First-principles data

Pb3Sn2BeTe6 (space group C2/m) by MACE-MPA-0 (machine-learned potential) (remark: without LO-TO splitting) → ω$_{max}$(Γ) 477 cm-1
Pt-Co-Ni compound PtCoNi$_{4}$ (space group Pmmm, no. 47) by SCAN+rVV10 → density of electronic states g(E) within roughly 0.2 eV on either side of the Fermi level 0.882 states/eV per atom, DOS spin polarization near E$_{F}$ -63.97 %, maximum local spin moment 2.041 Bohr magnetons
Sr2Hg2InGa5 (space group C2) by r2SCAN meta-GGA → mean bond length between the Hg site and its 5 nearest neighbours 2.775 angstrom
GeNiRu$_{2}$Si$_{2}$ (space group P4/mmm, no. 123) by optB86b-vdW → density of electronic states g(E) within roughly 0.2 eV on either side of the Fermi level 0.371 states/eV per atom, Voigt–Reuss–Hill shear modulus 73.90 GPa, Young's modulus E in the Hill approximation 199.0 GPa, stiffness matrix element C11 342.1 GPa, stiffness matrix element C12 139.1 GPa, stiffness matrix element C13 152.6 GPa
lead tin mercury selenide Pb$_{3}$Sn$_{2}$HgSe$_{6}$ (space group C2/m, no. 12) by PET-MAD-S 1.6 (machine-learned potential) → lowest ω$_{opt}$(Γ) (< 0 if imaginary) 30.30 cm-1
MgZn3Se4 (space group Cm) by DFT (PBEsol) → E$_{f}$ -0.79 eV per atom
Ba-Hg compound BaHg$_{2}$ (space group Imma, no. 74) by HSE06 hybrid DFT → V/N 31.9 Å³ per atom
Zn-Ti-Ga compound ZnTiGa$_{2}$ (space group P4/mmm, no. 123) by TM → V/N 14.6 Å³ per atom
Ti4NbMoNi2 (space group P4/mmm) by r2SCAN+rVV10 → calculated E$_{gap}$ 0.00 eV
Zr2GaB (space group R-3m), +1% biaxial strain in the (11-20) plane by HSE06 hybrid DFT → density of electronic states g(E) within roughly 0.2 eV on either side of the Fermi level 0.424 states/eV per atom, Fermi-surface average of v$_{F}$ 4.941 10⁵ m/s
La2HfRh4Ge3 (space group P-4m2), -1% biaxial strain in the (100) plane by DFT (PBEsol) → V/N 18.6 Å³ per atom
ordered W$_{0.5}$Mo$_{0.5}$Se$_{2}$ (space group Pm, no. 6) by SevenNet-0+D3(BJ) (machine-learned potential) → E$_{f}$ -0.70 eV per atom
NbO$_{6}$Si$_{2}$ (space group P$\bar{3}$1m, no. 162) by r2SCAN+rVV10 → density of electronic states g(E) within roughly 0.2 eV on either side of the Fermi level 0.629 states/eV per atom
cesium thulium sulfide CsTmS$_{2}$ (space group R$\bar{3}$m, no. 166), +1% biaxial strain in the (0001) plane by r2SCAN meta-GGA → maximum local spin moment 1.834 Bohr magnetons
C$_{10}$H$_{10}$I$_{4}$N$_{2}$Zn (space group P2$_{1}$/c, no. 14) by r2SCAN+D3(BJ) (remark: doubtful) → hole effective mass (harmonic mean over directions) 6.942 m₀
Ir-Rh compound Ir$_{3}$Rh (space group I4/mmm, no. 139) by DFT (PBEsol) → V/N 13.9 Å³ per atom
Co-Ni compound CoNi (space group P$\bar{3}$m1, no. 164) by PBEsol+DMFT → calculated E$_{gap}$ 0.00 eV
CaY2Au2AgIn3 (space group Ima2) by HISS → density of electronic states g(E) within roughly 0.4 eV on either side of the Fermi level 0.367 states/eV per atom
Zn7BeSe7Te (space group P3m1) by HSE06 hybrid DFT → V/N 23.1 Å³ per atom
nickel iron gallium nitride Ni$_{2}$FeGaN (space group P4/mmm, no. 123) by DFT-LDA → magnetic moment per atom 0.37 μB per atom
Co$_{4}$HfIn$_{4}$Pt$_{4}$Zr$_{3}$ (space group P$\bar{4}$3m, no. 215), spins up-up-down-down by WC → density of electronic states g(E) within roughly 0.4 eV on either side of the Fermi level 0.675 states/eV per atom, maximum local spin moment 1.325 Bohr magnetons
TiFePd2 (space group I4/mmm) by PET-OMat-S (machine-learned potential) → V/N 14.4 Å³ per atom
AmCl$_{3}$ (americium(III) chloride) (space group P6$_{3}$/m, no. 176) by MS-PBEl → V/N 25.9 Å³ per atom [measured: volume 24.86 Å³/atom (diffraction)]
Hf-V-Ru compound Hf$_{2}$VRu (space group P4/mmm, no. 123), on the lattice of Hf2TaRu by rSCAN → density of electronic states g(E) within roughly 0.2 eV on either side of the Fermi level 1.187 states/eV per atom, Fermi-surface average of v$_{F}$ 3.312 10⁵ m/s
W3Si2 (space group P4/mbm), +2% biaxial strain in the (001) plane by r2SCAN meta-GGA → density of electronic states g(E) within roughly 0.2 eV on either side of the Fermi level 0.484 states/eV per atom, strain energy 12.13 meV atom⁻¹, average in-plane stress (tensile positive) 6.366 GPa
Pd-In compound PdIn (space group Cmcm, no. 63) by PET-MAD-S 1.6 (machine-learned potential) → Voigt–Reuss–Hill shear modulus 19.88 GPa, Young's modulus E in the Hill approximation 56.08 GPa, polycrystalline Poisson's ratio ν (Hill average) 0.410, v$_{L}$ (polycrystal) 3.788 km s⁻¹, speed of sound (shear waves, polycrystal) 1.477 km s⁻¹, Debye temperature from elastic constants 183.2 K
Ti4SnS10 (space group C2/m), +1.2% biaxial strain in the (001) plane by HSE06+D3 → calculated direct band gap 1.040 eV, strain energy 1.212 meV atom⁻¹, average in-plane stress (tensile positive) 1.005 GPa
wurtzite zinc sulphide by Stillinger-Weber (force field) → V/N 19.7 Å³ per atom [measured: volume 19.81 Å³/atom (diffraction)]
AsGa$_{3}$P$_{4}$Sb$_{2}$ (space group R3m, no. 160) by DFT (PBEsol) → density of electronic states g(E) within roughly 0.2 eV on either side of the Fermi level 0.315 states/eV per atom
Ga$_{8}$S$_{3}$Se$_{4}$Te (space group P3m1, no. 156), -2.4% biaxial strain in the (0001) plane by evGW0@r2SCAN → calculated E$_{gap}$ 1.05 eV
C$_{4}$FeO$_{4}$ (space group Ibam, no. 72) by rev-vdW-DF2 → V/N 14.0 Å³ per atom
Fe-Co-Pd compound Fe$_{4}$CoPd$_{3}$ (space group P4/mmm, no. 123) by DFT (PBEsol) → calculated E$_{gap}$ 0.00 eV